Simulation summary

Within HSE06+D3, a 2D form of hafnium sulfide HfS2 (R-3m) (3 ML) is found to have a calculated min. direct gap of 2.906 eV. In the lab, Cd0.5Zn0.5S0.5Se0.5 (wurtzite, P63mc) shows a band gap of 2.43 eV (film, 300 K, optical transmission). Within DFT-HSE06, the (100) surface of CdZnSSe (Pmn21) (8.1 Å film) is found to have a calculated min. direct gap of 2.912 eV.